Formula  Space group  expt.  Theory  Remark  Result
orthorhombic SrCaSn (100) on a rhombohedral alumina (01-12) substrate  -  -  r2SCAN+rVV10  -  ideal work of separation 0.977 J m⁻²; shortest nearest-neighbor distance across the interface 2.40 Å; potential step due to the interface dipole -0.580 eV
orthorhombic ZnSiN2  Pna21  -  derived from HSE06 and from an estimate of the branch point (r2SCAN)  -  shifted charge neutrality level (CNL) relative to the CBM -1.940 eV
P63/mmc Ti2AlN(0001) on Fm-3m HfO2(111)  -  -  r2SCAN+rVV10 with HSE06 band edges  this method failed a lab check: a barrier's change between two metals on one substrate  electron barrier height 1.16 eV; hole barrier height 4.27 eV
MAX-phase Ti2AlN (0001) on a cubic SnF3 (111) substrate  -  -  r2SCAN+rVV10  this method failed a lab check: work of separation  ideal work of separation 3.79 J m⁻²
SbSc4Te4  No. 12  -  r2SCAN+rVV10  -  net magnetic moment μ 0.00 μ_B/atom
cadmium sulfide–InAsP (P fraction 0.375) heterointerface, pseudomorphic on Zn0.125Mg0.875Se(110)  -  -  HSE06 with spin–orbit coupling  this method failed a lab check: barrier for electrons  Ec(second layer) - Ec(first layer) 0.0148 eV
tetragonal copper(I) sulfide (102)/rhombohedral yttrium oxyfluoride (0001)  -  -  r2SCAN+rVV10 with HSE06 band edges  -  Ev(film) - Ev(substrate) 2.35 eV; Ec(film) - Ec(substrate) -2.99 eV
Sc5Si3  P63/mcm  formation enthalpy = -719.1 kJ/mol (solute-solvent drop calorimetry at 1473 K)  DFT-r2SCAN  -  E_form -0.81 eV atom⁻¹
Fm-3m ZrN(100) on I-4 ZnAl2Te4(100)  -  -  r2SCAN+rVV10  -  shortest nearest-neighbor distance across the interface 2.88 Å; potential step due to the interface dipole -2.82 eV
YOBr on MoTe2  -  -  HSE06 with r2SCAN's spin-orbit shift  -  calculated Eg(bottom layer) 1.37 eV; calculated Eg(top layer) 5.89 eV
calcium zirconate–Sr0.5Ca0.5Hf0.25Ti0.75O3 heterointerface, pseudomorphic on CaZrO3(001)  -  -  a dielectric-dependent hybrid with spin–orbit coupling  -  Ev(first layer) - Ev(second layer) -0.426 eV; calculated Eg(first layer) 6.16 eV; calculated Eg(second layer) 3.84 eV
AlAsSb (Sb fraction 0.75)–AlGaSb (Al fraction 0.875) heterointerface, pseudomorphic on GaSb(001)  -  -  HSE06 with spin–orbit coupling  -  Ec(second layer) - Ec(first layer) 0.180 eV; Ev(first layer) - Ev(second layer) -0.167 eV; calculated Eg(first layer) 1.38 eV; calculated Eg(second layer) 1.39 eV
columbite calcium metaniobate (010) on a cubic gallium phosphide (110) substrate  -  -  r2SCAN+rVV10  -  ideal work of separation 0.790 J m⁻²; shortest nearest-neighbor distance across the interface 1.92 Å; potential step due to the interface dipole -0.357 eV
germanium–ZnMgSe (Zn fraction 0.5625) heterointerface, pseudomorphic on Ge(110)  -  -  HSE06 with spin–orbit coupling  -  Ev(first layer) - Ev(second layer) 1.90 eV; calculated Eg(first layer) 0.716 eV; calculated Eg(second layer) 2.77 eV
monoclinic manganese phosphorus trisulfide (001) on a hexagonal aluminum nitride (10-10) substrate  -  -  r2SCAN+rVV10  -  ideal work of separation 0.466 J m⁻²; shortest nearest-neighbor distance across the interface 3.00 Å; potential step due to the interface dipole -0.268 eV
fcc cobalt (100) on a tetragonal manganese aluminum (001) substrate  -  -  r2SCAN+rVV10  -  ideal work of separation 4.05 J m⁻²; shortest nearest-neighbor distance across the interface 2.41 Å; contact potential difference Φ(film) − Φ(substrate) 0.648 eV